1. Sn2Ge5Si (P3m1, no. 156): HSE06 lowest optical phonon at the zone centre (negative if imaginary) 44.81 cm⁻¹
2. infinite-layer SrCuO2 (P4/mmm, no. 123): PBEsol (remark: doubtful) Drude plasma energy (along c) 0.411 eV
3. hexagonal Mn3Sn (P63/mmc): HSE06 magnetic moment 3.2 μB per atom
4. CuC2N3 (Cmcm), +2% biaxial strain in the (010) plane, other dimensions held: r²SCAN+D3(BJ) (remark: without LO-TO splitting) highest zone-center phonon 2403 cm⁻¹; vs measured: unstrained CuC2N3 (Cmcm): highest zone-centre phonon 2294 cm⁻¹ (powder, Raman and infrared spectroscopy)